PBE predicts that K2Hg3Ge2S8 (C2) has an average volume per atom of 28.0 Å³ per atom. Measurements on K2Hg3Ge2S8 (C2) find a volume of 25.76 Å³/atom (293 K, diffraction). GFN1-xTB (tight binding) predicts that Ag (Fm-3m) has an average volume per atom of 18.9 Å³ per atom. In experiments on it, the volume is 17.05 Å³/atom (293 K, diffraction). SevenNet-l3i5 (machine-learned potential) gives SnS (Pnma) (uniaxially strained by +2% along [001]) an average volume per atom of 25.6 Å³ per atom. Measurements on unstrained SnS (Pnma) find a volume of 24.19 Å³/atom (diffraction). MACE-MPA-0 (machine-learned potential) gives BaSrRu<sub>2</sub>O<sub>6</sub> (Imm2) an average volume per atom of 13.0 Å³ per atom. PBE+D3(BJ) predicts that Bi1 Nb1 Te4 (P2₁/m) (under 3 GPa) has an average volume per atom of 26.6 Å³ per atom. rev-vdW-DF2 predicts that SnNbTe<sub>4</sub> (P-6m2) has an average volume per atom of 29.0 Å³ per atom. Stillinger-Weber (force field) predicts that ZnHgSSe (R3m) (under biaxial strain of +0.5% in the (0001) plane) has an average volume per atom of 24.2 Å³ per atom. PET-OMAD-S (machine-learned potential) predicts that SnSi<sub>2</sub> (P-3m1) has an average volume per atom of 24.1 Å³ per atom. PET-OMat-S (machine-learned potential) gives wurtzite CdS (P63mc) an average volume per atom of 26.2 Å³ per atom. Measurements on it find a volume of 25.12 Å³/atom (diffraction). SCAN predicts that WMo<sub>2</sub> (P-3m1) (under biaxial strain of -0.5% in the (0001) plane) has an average volume per atom of 15.5 Å³ per atom. PBE+U predicts that Ca<sub>3</sub>Co<sub>2</sub>Si<sub>4</sub>O<sub>14</sub> (Cm) has an average volume per atom of 13.8 Å³ per atom. PET-OMAD-S (machine-learned potential) gives high quartz (SiO<sub>2</sub>) (under biaxial strain of +2.4% in the (0001) plane) an average volume per atom of 14.1 Å³ per atom. As measured, unstrained SiO2 (P6222) has a volume of 13.23 Å³/atom (diffraction). GFN1-xTB (tight binding) gives 6H-SiC (P63mc starting geometry (form 2)) an average volume per atom of 11.3 Å³ per atom. In the lab, it shows a volume of 10.36 Å³/atom (6-layer polytype, diffraction). PBEsol gives NiCdO4 (Imma) an average volume per atom of 14.7 Å³ per atom. SevenNet-l3i5 (machine-learned potential) gives TiMo<sub>2</sub>SiC<sub>4</sub> (P3m1) (ordering with P3m1 symmetry, 10% of pairs unlike) an average volume per atom of 12.4 Å³ per atom. BLYP+D3 gives MgZn5S6 (P3m1) an average volume per atom of 20.6 Å³ per atom. vdW-DF-cx predicts that IrNiSi (F-43m) has an average volume per atom of 14.0 Å³ per atom. rev-vdW-DF2 gives SnMgO<sub>2</sub> (Imma) an average volume per atom of 16.9 Å³ per atom. BLYP predicts that L11 PtCu (R-3m) (+2% biaxial strain in the (0001) plane) has an average volume per atom of 15.2 Å³ per atom. MACE-MPA-0 (machine-learned potential) predicts that InGa<sub>5</sub>N<sub>4</sub>As<sub>2</sub> (Cm) (uniaxially strained by -1.5% along [010]) has an average volume per atom of 15.7 Å³ per atom. PBE gives MoCrC<sub>2</sub>S<sub>2</sub> (P2/m) an average volume per atom of 13.5 Å³ per atom. PBE predicts that MnFePt2 (I-4m2) (-0.5% uniaxial strain along [001]) has an average volume per atom of 14.3 Å³ per atom. PET-OMat-S (machine-learned potential) gives SnSi<sub>9</sub> (R3m) an average volume per atom of 21.7 Å³ per atom. SevenNet-0 (machine-learned potential) gives Ru<sub>2</sub>CoNiPt<sub>4</sub> (R-3m) an average volume per atom of 14.1 Å³ per atom.